DFT (r2SCAN) predicts that Fe3IrPt2 (P4/mmm) has a mean Bader charge (Fe) of 0.80 e, a mean Bader charge (Ir) of -0.80 e and a mean Bader charge (Pt) of -0.80 e.
DFT (r2SCAN) predicts that La₄COS₂ (#10) has a states at the Fermi level per eV per atom of its element (La 5d) of 0.59, a states at the Fermi level per eV per atom of its element (La 4f) of 0.095, a states at the Fermi level per eV per atom of its element (C 2p) of 0.12, a states at the Fermi level per eV per atom of its element (O 2p) of 0.037 and a states at the Fermi level per eV per atom of its element (S 3p) of 0.061.
r2SCAN+rVV10 gives KCrAs₂OSe₆ (#5) a mean electron effective mass of 0.78 electron masses.
DFT (r2SCAN) predicts that La₂Ni₃IrAs₄ (#115) has a mean Bader basin volume (La) of 20.2 Å³, a mean Bader basin volume (Ni) of 13.1 Å³, a mean Bader basin volume (Ir) of 20.8 Å³ and a mean Bader basin volume (As) of 18.6 Å³.
DFT (r2SCAN) predicts that ThNi₂Zn (#166) has a formation energy of -0.42 eV per atom.
DFT (r2SCAN) gives TiIrZn2 (P21/m) a plasma frequency of 3.92 eV, a rms Fermi velocity of 4.76 ×10⁵ m/s, a resistivity times mean free path of 16.7 ×10⁻¹⁶ Ω m², a lowest plasma frequency of 2.82 eV, a highest plasma frequency of 5.21 eV and a resistivity times mean free path along best axis of 11.0 ×10⁻¹⁶ Ω m².
r2SCAN+rVV10 predicts that Fr₂RaI₄ (#12) has a nearest neighbours (Ra–I) of 3.49 Å and a nearest neighbours (Fr–I) of 3.94 Å.
DFT (r2SCAN) predicts that Co₂Ni₉Ir (#123) has a nearest neighbours (Co–Ni) of 2.45 Å, a nearest neighbours (Ni–Ni) of 2.45 Å and a nearest neighbours (Ni–Ir) of 2.52 Å.
DFT (r2SCAN) gives high-temperature clinoenstatite (MgSiO₃) a gap slope with pressure of 41.2 meV/GPa, a computed gap slope with log volume of -4.85 eV, a computed least direct gap slope with log volume of -5.16 eV and a hydrostatic bulk modulus of 118 GPa. Experimentally, it has a bulk modulus of 106.4 GPa (high-pressure clinoenstatite, 300 K, isothermal, uncertainty 17 GPa).
DFT (r2SCAN) gives CuAgAuZn₃ (#11) a states at the Fermi level per eV per atom of its element (Cu 3d) of 0.068, a states at the Fermi level per eV per atom of its element (Ag 4d) of 0.039, a states at the Fermi level per eV per atom of its element (Au 5d) of 0.064 and a states at the Fermi level per eV per atom of its element (Zn 3d) of 0.006.
DFT (r2SCAN) predicts that YPt₂GaGe (#129) has a colour CIELAB (L*) of 80, a colour CIELAB (a*) of 0.00, a colour CIELAB (b*) of 16 and a colour CIELAB (C*) of 16.
DFT (r2SCAN) predicts that ordered Mg₀.₅Zn₀.₅Au₃ (#123) has a formation energy of -0.26 eV per atom.
DFT (r2SCAN) predicts that MgVPt₂ (#123) has a states at Fermi level with spin-orbit coupling of 0.44 per eV per atom and a cohesive energy with spin-orbit coupling of 4.89 eV/atom.
DFT (r2SCAN) predicts that Y₂MnIr₄Ge₃ (#115) has an electrons per atom (filled shells, Y 4d) of 2.0, a band centre from the Fermi level (filled shells, Y 4d) of -2.90 eV, an electrons per atom (filled shells, Mn 3d) of 5.6, a band centre from the Fermi level (filled shells, Mn 3d) of -2.93 eV, an electrons per atom (filled shells, Ir 5d) of 8.1 and a band centre from the Fermi level (filled shells, Ir 5d) of -3.12 eV.
DFT (r2SCAN) predicts that Fe3Si (Pm-3m) has a shear modulus of 79.5 GPa, a Young's modulus of 206 GPa, a Poisson ratio of 0.30, a density of 6.98 g/cm³, a hydrostatic bulk modulus of 169 GPa and a universal anisotropy index of 2.2. Experimentally, Fe3Si (Fm-3m) has a shear modulus of 88 GPa (experimental value quoted from Rausch and Kayser), a Young's modulus of 200 GPa (polycrystal, 293 K, flexural resonance) and a density of 7.191 g/cm³ (single crystal, 293 K).
DFT (r2SCAN) gives MgRhCu₂ (#216) a states at the Fermi level of 0.23 per eV per atom.